First-principles data

C₂HgN₂S₂ (P2₁/c, no. 14) was studied in GW (G0W0@HSE06), where its calculated bandgap energy equals 5.05 eV.
Within LAK, Ni₂AuCu (Cmmm, no. 65) is found to have a density of states within about 0.2 eV of the Fermi energy of 0.574 states/eV per atom, a spin polarization around the Fermi energy of -54.20 % and a largest local spin magnetic moment μ_spin of 0.774 μ_B.
Within DFT-r2SCAN, Be₃CdZn₂S₆ (P3m1, no. 156) is found to have a mass per unit volume of 3.595 g/cm³, a mean distance to the closest neighbouring atom of 2.195 Å, a cell parameter a of 3.657 Å, a c of 18.44 Å and a mean distance between the sulfur site and the 4 closest atoms of 2.269 Å.
Ti4NbVSi4 (P4/m) was studied in WC, where its mean atomic volume equals 14.8 Å³/atom.
CsNaBr2 (R-3m) (at 3 GPa) was studied in DFT-HSE06, where its calculated min. direct gap equals 5.391 eV.
Within r²SCAN+SOC, MoPt₃ (Pm-3m, no. 221) is found to have a magnetic moment per atom of 0.51 μB per atom.
FeP (Cmcm, no. 63) was studied in DFT-r2SCAN, where its lowest zone-center optical phonon frequency (negative if imaginary) equals 126.5 cm⁻¹.
Within DFT-PBEsol, GaB4As3PSb (P1) is found to have a hole effective mass (harmonic mean over directions) of 0.228 m₀, a Hill shear modulus of 97.46 GPa, a Hill-averaged Young's modulus of 229.8 GPa, a maximum zone-centre vibrational frequency of the computational cell of 698.4 cm⁻¹, a mixing energy relative to GaB₄P₄Sb and GaB₄As₄Sb in the I-4 structure of 1.466 meV atom⁻¹ and a Poisson's ratio (Hill) of 0.179.
Within DFT-HSE06, Fe₂Co (P-3m1, no. 164) (+3% biaxial strain parallel to (0001)) is found to have a magnetic moment per atom of 2.54 μB per atom.
Al5As4Sb (R3m) was studied in DFT-r2SCAN, where its mean atomic volume equals 24.1 Å³/atom.
Within DFT-HSE06, MgCdZn₅Se₇ (R3m, no. 160) is found to have an E_form of -0.92 eV per atom.
Ba2CuAgCd2S5 (Cm) (+2.25% biaxial strain in the (001) plane) was studied in DFT-HSE06, where its lowest zone-center optical phonon frequency (negative if imaginary) equals 37.88 cm⁻¹.
Within MVS, Pb₃Sn₂Se₅ (Immm, no. 71) is found to have a calculated bandgap energy of 0.16 eV.
Ta₅Pt (Cmmm, no. 65) (lattice fixed to that of V₅Pt) was studied in DFT-r2SCAN (remark: without LO-TO splitting), where its top zone-centre optical mode equals 277 cm⁻¹.
Within MACE-MPA-0 (machine-learned potential), Mg₆PbO₈ (Fm-3m, no. 225) is found to have a Hill shear modulus of 75.68 GPa, a Hill-averaged Young's modulus of 187.5 GPa, an elastic stiffness constant C11 of 186.8 GPa, an elastic stiffness constant C12 of 86.20 GPa, an elastic stiffness constant C44 of 99.49 GPa and a Poisson's ratio (Hill) of 0.239.
Within PET-OMat-S (machine-learned potential), Sr2Al3Ge (Pmm2) is found to have a lowest zone-center optical phonon frequency (negative if imaginary) of 80.52 cm⁻¹.
MgCdSeS (I41md) was studied in N12-SX, where its calculated bandgap energy equals 1.30 eV.
Within DFT-HSE06, ordered CdS₀.₂Se₀.₄Te₀.₄ (R3m, no. 160) is found to have a calculated bandgap energy of 0.00 eV.
Within B3PW91, AgHgPSe₄ (Pc, no. 7) is found to have a calculated bandgap energy of 2.12 eV.
CsRbLi2Mg2O4 (Cm) was studied in AM05, where its electron effective mass m* equals 0.40 m₀.
chalcostibite CuSbS₂ (Pnma, no. 62) (+3.6% uniaxial strain parallel to [100]) was studied in DFT-r2SCAN, where its mean atomic volume equals 21.4 Å³/atom. When unstrained CuSbS2 (Pnma) is measured, the volume is 20.69 Å³/atom (diffraction).
Within r²SCAN+D3(BJ), Rb2VF4 (I4/mmm) (+1% biaxial strain in the (001) plane, other dimensions held) is found to have a largest local spin magnetic moment μ_spin of 2.413 μ_B, an E_strain of 1.438 meV atom⁻¹ and a mean biaxial stress (tension positive) of 1.330 GPa.
Within DFT (LDA), Hf₂CrN₃ (Immm, no. 71) is found to have a magnetic moment per atom of 0.35 μB per atom.
Within mBJ, ordered In₀.₂Ga₀.₂Al₀.₆N (R3m, no. 160) is found to have a hole effective mass (harmonic mean over directions) of 0.884 m₀.